Q: What does DFT (PBE) give for AuNiO₂ (P6₃/mmc)?
A: The volume is 11.7 A^3/atom.

Q: What does DFT (PBEsol) give for Ta2WMo2 (Fmmm) (+3% biaxial strain in the (001) plane)?
A: The volume is 16.8 A^3/atom.

Task: estimate the MACE-MPA-0+D3(BJ) (machine-learned potential) result for cadmium sulfide (P6₃/mmc) (+2% uniaxial strain parallel to [11-20]).
Answer: volume 20.2 A^3/atom
In experiments on unstrained CdS (F-43m), the volume is 24.81 Å³/atom (diffraction).

Q: What does AM05 give for PbCd2S3 (Cmmm)?
A: The volume is 24.6 A^3/atom.

Q: What does r2SCAN meta-GGA give for rock-salt LaS (Fm-3m)?
A: The volume is 25.6 A^3/atom.
As measured, LaS (Fm-3m) has a volume of 24.24 Å³/atom (diffraction).

Task: estimate the DFT (PBEsol) result for Pb₂HfRuO₆ (Fm-3m).
Answer: volume 12.9 A^3/atom

Task: estimate the MACE-MPA-0 (machine-learned potential) result for ZrWTi₂C₄ (R-3m) (+1.5% biaxial strain parallel to (0001)).
Answer: volume 11.2 A^3/atom

Task: estimate the DFT (PBE) result for GaAl₂N₃ (Immm) (-2% biaxial strain parallel to (001)).
Answer: volume 8.6 A^3/atom

Q: What does PET-OMAD-S+D3(BJ) (machine-learned potential) give for W₂SSe₃ (P-3m1)?
A: The volume is 18.2 A^3/atom.

Task: estimate the DFT (PBEsol) result for In₄Ga₃PAs₆ (R3m) (-1.5% uniaxial strain parallel to [0001]).
Answer: volume 25.8 A^3/atom

Q: What does PET-OMat-S (machine-learned potential) give for MgLuIn3Tl3 (P-4m2) (+1% biaxial strain in the (001) plane)?
A: The volume is 26.4 A^3/atom.

Task: estimate the DFT-LDA result for B₄SbAs₂P (P-42m).
Answer: volume 13.7 A^3/atom